First-principles data

r²SCAN+rVV10, corrected for spin-orbit coupling predicts that Ta2AlC MAX phase [P63/mmc] has a heat of formation of -0.60 eV atom⁻¹. r²SCAN0 gives scheelite-type NaIO4 [I41/a] a theoretical band gap Eg of 5.31 eV. Experiment gives GdRh2 (Fd-3m) a = 7.514 Å (C15 Cu2Mg type). LDA predicts that cubic Laves phase GdRh2 has an a-axis lattice constant of 7.394 angstrom. In the lab, PtAs2 (Pa-3) shows a bulk modulus of 224 GPa (cubic pyrite, powder, synchrotron X-ray diffraction in diamond anvil cell). optB88-vdW predicts that sperrylite (PtAs2) has a bulk elastic modulus of 133 GPa. Experimentally, MgCO3 (R-3c) has a refractive index of 1.65 (magnesite, orientation-averaged, visible, relative to air) and a size of the birefringence of 0.191 (magnesite, at 589 nm). PBEsol predicts that magnesite (MgCO3) [R-3c] (remark: of the electrons alone, at long wavelengths) has a refractive index of 1.68 and an optical anisotropy Δn of 0.192. vdW-DF2 gives Ni3TeO6 [R3] a P-wave velocity of 6.25 km s⁻¹, a transverse sound velocity of 3.32 km s⁻¹ and a TD of 490 K. HSEsol gives cubic perovskite KMnF3 (remark: in its own antiferromagnetic order) a net spin moment of 0.00 μ_B/atom. HSEsol predicts that CsSnI3 [Pnma] (remark: it relaxed far from the starting structure) has a theoretical band gap Eg of 0.90 eV. optB86b-vdW predicts that B19 TiPd has a heat of formation of -0.56 eV atom⁻¹. r2SCAN gives spinel-type K2Zn(CN)4 a rigidity modulus μ of the isotropic aggregate of 4.27 GPa, an E_iso of 11.9 GPa, an aggregate Poisson's ratio of 0.392, an elastic stiffness coefficient c11 of 26.1 GPa, an elastic stiffness coefficient c12 of 14.5 GPa and an elastic stiffness coefficient c13 of 14.5 GPa. As measured, NaCrSi2O6 (C2/c) has a bulk modulus of 127.5 GPa (single crystal, single-crystal X-ray P-V data to 9.28 GPa). HSEsol predicts that NaCrSi2O6 [C2/c] has a bulk elastic modulus of 138 GPa. Experimentally, CuNb3O8 (P21/c) has a = 7.536 Å (powder X-ray diffraction, on the paper's own axes). revPBE+D3 predicts that CuNb3O8 [P21/c] has an a-axis lattice constant of 7.532 angstrom, a lattice parameter b of 5.056 angstrom, a unit cell dimension c of 15.296 angstrom and a unit cell parameter beta of 107.19 degrees.